Computed values

Calculations on barium dititanate (space group C2, monoclinic) (biaxial ε∥ = -2.4%, (100) plane) with PET-OMat-S+D3(BJ) (machine-learned potential) yield a strain energy Es of 11.00 meV atom⁻¹ and an avg. in-plane stress (+ = tension) of -6.024 GPa. Calculations on Lu2TaNbO8 (space group P2) with DFT-PBE yield a formation energy per atom of -3.2 eV per atom. With r2SCAN+D3(BJ), we obtain for MgSnO2 (space group Pmm2, orthorhombic) (Pmm2 configuration, 75% heteroatomic pairs) an energy difference ΔE with respect to the Imma ordered configuration of 14.24 meV atom⁻¹. Calculations on BeSiCO (space group Amm2, orthorhombic) with DFT-PBEsol yield a formation energy per atom of -1.0 eV per atom. With DFT-PBEsol, we obtain for ScYAlN3 (space group P3m1) (remark: doubtful: the gap is so narrow that the bands may be inverted) a reciprocal of the direction-averaged inverse hole effective mass of 0.417 m0. Calculations on Fe2CoPd (space group P4/mmm, tetragonal) (in the Fe2CoNi lattice) with DFT-PBE (remark: doubtful) yield a magnetic moment per atom of 1.6 μ_B/atom. With PET-OMAD-S (machine-learned potential), we obtain for AgCuGa (space group I4mm, tetragonal) a lowest zone-center optical phonon frequency (negative if imaginary) of 117.1 cm^-1. Calculations on ordered In0.2Ga0.8P0.8Sb0.2 (space group R3m, rhombohedral) with DFT (LDA) yield an average volume per atom of 22 Å^3/atom. With GFN1-xTB (tight binding), we obtain for rhodium (space group P63/mmc, hexagonal) an average volume per atom of 14 Å^3/atom. In experiments on Rh (Fm-3m), the volume is 13.75 Å³/atom (diffraction). Calculations on Sc6InN7 (space group R-3m, rhombohedral) (biaxially strained by +3% in the (0001) plane, cell otherwise fixed) with DFT-PBEsol yield an avg. in-plane stress (+ = tension) of 13.88 GPa. With DFT-PBE, we obtain for CoNiAl2 (space group P4/mmm, tetragonal) (biaxial ε∥ = -2.4%, (110) plane) (remark: doubtful) an avg. in-plane stress (+ = tension) of -1.373 GPa. Calculations on NiWNb2Mo4 (space group P4/mmm, tetragonal) with DFT-PBE yield an average volume per atom of 16 Å^3/atom. Calculations on ordered Zr0.4Ti0.6N (space group R-3m, rhombohedral) (at a pressure of 6 GPa) with revPBE yield an average DOS within approximately ±0.2 eV of the Fermi level of 0.383 states/eV per atom. With DFT-PBEsol, we obtain for CuNbS3 (space group R3c) a formation energy per atom of -0.6 eV per atom. Calculations on InGaO3 (space group R32) (R3 order with 75% unlike pairs) with DFT-PBE yield an energy difference ΔE with respect to the R-3 ordered configuration of 18.91 meV atom⁻¹. Calculations on ordered CaSe0.5Te0.5 (space group P-6m2, hexagonal) (in the Mn2SeTe lattice) with DFT-PBEsol yield a mean nearest-neighbor separation of 2.668 angstrom and a mean distance between the calcium site and the 7 closest atoms of 2.728 angstrom.